First-principles data

We ran r2SCAN on Li₃VO₄ (P-43m) and found that its calculated lowest direct bandgap is 4.235 eV. Experiment gives Li3VO4 (Pmn21) an optical gap of 3.87 eV (single crystal, UV-visible transmission edge). When CdMg₄SSe₄ (I-4m2) is calculated with vdW-DF-cx, the calculated lowest direct bandgap is 2.193 eV. When Ca₂SnO₄ (Pbam) (ε_biax = +1.5% in the (001) plane) is calculated with optB88-vdW, the calculated lowest direct bandgap is 2.927 eV. In experiments on unstrained Ca2SnO4 (Pbam), the band gap is 5.05 eV. We ran HSE06 on ScCdInO₄ (R3m) and found that its calculated lowest direct bandgap is 2.756 eV. When Sb₃GaSe₂S₂Te₂ (Cm) is calculated with TASK, the calculated lowest direct bandgap is 1.084 eV. When Cu2SiSe3 (Cmc21) is calculated with HSE06, the calculated lowest direct bandgap is 1.819 eV. We ran r2SCAN on K5AuBr4 (C2/m) and found that its calculated lowest direct bandgap is 3.785 eV. When Ba₂Nb₂O₇ (C2/m) (+3% axial strain in the [010] direction) is calculated with HSE06, the calculated lowest direct bandgap is 5.799 eV. When LiNbO2 (P63/mmc) (+3% uniaxial strain along [11-20]) is calculated with AM05, the calculated lowest direct bandgap is 1.330 eV. We ran rVV10 on KGaSSe (C2/m) and found that its calculated lowest direct bandgap is 1.054 eV. When K₄CaSnSe₂Te₂ (Pm) (with the lattice vectors of K₄SnPbSe₂Te₂) is calculated with revM06, the calculated lowest direct bandgap is 3.280 eV. We ran LDA on Cd₃HgTe₄ (P3m1) (remark: doubtful: the gap is so narrow that the bands may be crossed or inverted) and found that its calculated lowest direct bandgap is 0.028 eV. As measured, Cd0.75Hg0.25Te (alloy, F-43m) has an optical gap of 1.03 eV (film, electrodeposited, annealed at 300 C, optical absorption). When CdHgZn4S6 (P3m1) is calculated with HSE06, the calculated lowest direct bandgap is 1.810 eV. We ran HSE03+SOC on In₂Al₂PSbAs₂ (Pm) and found that its calculated lowest direct bandgap is 0.986 eV. When Cu₂YGaS₄ (I-4) is calculated with r2SCAN, the calculated lowest direct bandgap is 1.712 eV. We ran HSE06+D3(BJ) on Sn4TiS4Se6 (P3m1) (at 1 GPa) and found that its calculated lowest direct bandgap is 1.040 eV. When TlSe-type InGaTe2 (I4/mcm) (+2% biaxial strain in the (110) plane, other dimensions held) is calculated with HISS, the calculated lowest direct bandgap is 0.471 eV, the energy difference ΔE with respect to the unstrained lattice is 5.052 meV atom⁻¹ and the mean in-plane normal stress in the tension-positive convention is 1.249 GPa. When Na₃Au₃H₄F₂ (Cm) is calculated with TASK, the calculated lowest direct bandgap is 3.638 eV. We ran GW (G₀W₀@r2SCAN) on RbK₂ReO₄ (I-4) (under an applied pressure of 15 GPa) and found that its calculated lowest direct bandgap is 4.971 eV. When alpha-Ga₂O₃ (R-3c) (+3% axial strain in the [1-100] direction) is calculated with RS-DDH, the calculated lowest direct bandgap is 5.337 eV. In experiments on unstrained Ga2O3 (α (corundum), R-3c), the smallest direct gap is 5.3 eV. We ran DD-RSH-CAM on rhombohedral LaGaO3 (R-3c) and found that its calculated lowest direct bandgap is 6.612 eV. As measured, LaGaO3 (Pnma) has a band gap of 4.4 eV. When Ag₂ZnSiO₄ (Pc) (ε_biax = +1.5% in the (001) plane) is calculated with PBEsol, the calculated lowest direct bandgap is 0.586 eV. We ran HISS on Li₂RaSiS₄ (I-42m) and found that its calculated lowest direct bandgap is 4.240 eV. We ran HSE06 on In₄AlSb₅ (I-4m2) and found that its calculated lowest direct bandgap is 0.621 eV.